Simulation summary

Calculations on GeSi2P4 [P21/m, no. 11] with PET-OMat-S (machine-learned potential) (remark: without LO-TO splitting) yield a top zone-centre optical mode of 508 cm⁻¹.
Calculations on CdHg2Te3 [C222] with Stillinger-Weber (force field) (remark: without LO-TO splitting) yield a top zone-centre optical mode of 190 cm⁻¹.
With r2SCAN, we obtain for a two-dimensional (2D) nanosheet of CoCl2 (biaxial in-plane strain ε = +3.6%) (remark: without LO-TO splitting) a top zone-centre optical mode of 245 cm⁻¹.
In the lab, CdF2 (Fm-3m) shows a highest zone-centre phonon of 315 cm⁻¹ (300 K, Raman scattering). With PBEsol, we obtain for cubic CdF2 (remark: without LO-TO splitting) a top zone-centre optical mode of 301 cm⁻¹.
Calculations on TaN [P63/mmc, no. 194] with PET-MAD-S 1.6 (machine-learned potential) (remark: without LO-TO splitting) yield a top zone-centre optical mode of 673 cm⁻¹.
With PBE+D3(BJ), we obtain for AsScSeTe2 [R3m, no. 160] (remark: without LO-TO splitting) a top zone-centre optical mode of 255 cm⁻¹.
Calculations on NbMo [Cmmm, no. 65] (applied [010]–[100] shear of +1.5%) with LDA (remark: without LO-TO splitting) yield a top zone-centre optical mode of 257 cm⁻¹.
Calculations on AlGaZnO4 [R3m] with PET-MAD-S 1.6+D3(BJ) (machine-learned potential) (remark: without LO-TO splitting) yield a top zone-centre optical mode of 759 cm⁻¹.
With rigid-ion Morse (force field), we obtain for MgSc2SnO6 [Imm2, no. 44] (remark: without LO-TO splitting) a top zone-centre optical mode of 820 cm⁻¹.
With PBEsol, we obtain for Sn2GeSiO8 [I-4] (remark: without LO-TO splitting) a top zone-centre optical mode of 847 cm⁻¹.
Calculations on Mn2Re2O7 [Fd-3m, no. 227] with PET-OMat-S (machine-learned potential) (remark: without LO-TO splitting) yield a top zone-centre optical mode of 705 cm⁻¹.
With PET-OMat-S (machine-learned potential), we obtain for CoNi2Fe [I-4m2, no. 119] (remark: without LO-TO splitting) a top zone-centre optical mode of 262 cm⁻¹.
When unstrained ZnTe (zinc blende, F-43m) is measured, the highest zone-centre phonon is 177 cm⁻¹ (single crystal, 300 K, off-resonance Raman). Calculations on ZnTe (+2.4% (001) biaxial strain) with revPBE+D3(BJ) (remark: without LO-TO splitting) yield a top zone-centre optical mode of 186 cm⁻¹.
Calculations on Mg2CdPAs [P3m1] with PBE (remark: without LO-TO splitting) yield a top zone-centre optical mode of 288 cm⁻¹.
Calculations on Heusler LuCu2In [Fm-3m] (at 15 GPa) with PET-MAD-S 1.6 (machine-learned potential) (remark: without LO-TO splitting) yield a top zone-centre optical mode of 204 cm⁻¹.
With PET-OMat-S (machine-learned potential), we obtain for Ta2Nb2MoC5 [Imm2] (remark: without LO-TO splitting) a top zone-centre optical mode of 637 cm⁻¹.
As measured, unstrained MgTiO3 (R-3) has a highest zone-centre phonon of 714 cm⁻¹ (powder, 293 K, Raman spectroscopy). With MACE-MPA-0+D3(BJ) (machine-learned potential), we obtain for MgTiO3 [C2/m] (+4.5% biaxial strain in the (001) plane, other dimensions held) (remark: without LO-TO splitting) a top zone-centre optical mode of 781 cm⁻¹.
Calculations on PtS [P42/mmc, no. 131] with PBEsol (remark: without LO-TO splitting) yield a top zone-centre optical mode of 475 cm⁻¹.
With PET-OMAD-S (machine-learned potential), we obtain for WRu3O8 [C2/m, no. 12] (remark: without LO-TO splitting) a top zone-centre optical mode of 784 cm⁻¹.
With PBE, we obtain for ReRu2Si [Fm-3m] (remark: without LO-TO splitting) a top zone-centre optical mode of 216 cm⁻¹.
With SevenNet-l3i5 (machine-learned potential), we obtain for Cu3Zn [Pm-3m, no. 221] (remark: without LO-TO splitting) a top zone-centre optical mode of 240 cm⁻¹.
With PET-OMAD-S (machine-learned potential), we obtain for ordered Hf0.25Zr0.75N [Pm-3m, no. 221] (remark: without LO-TO splitting) a top zone-centre optical mode of 514 cm⁻¹.
Calculations on ordered Mg0.8Zn0.2S [I4/m, no. 87] with MACE-MPA-0 (machine-learned potential) (remark: without LO-TO splitting) yield a top zone-centre optical mode of 281 cm⁻¹.
Calculations on HgZnSSe [P3m1, no. 156] with PET-OMAD-S (machine-learned potential) (remark: without LO-TO splitting) yield a top zone-centre optical mode of 310 cm⁻¹.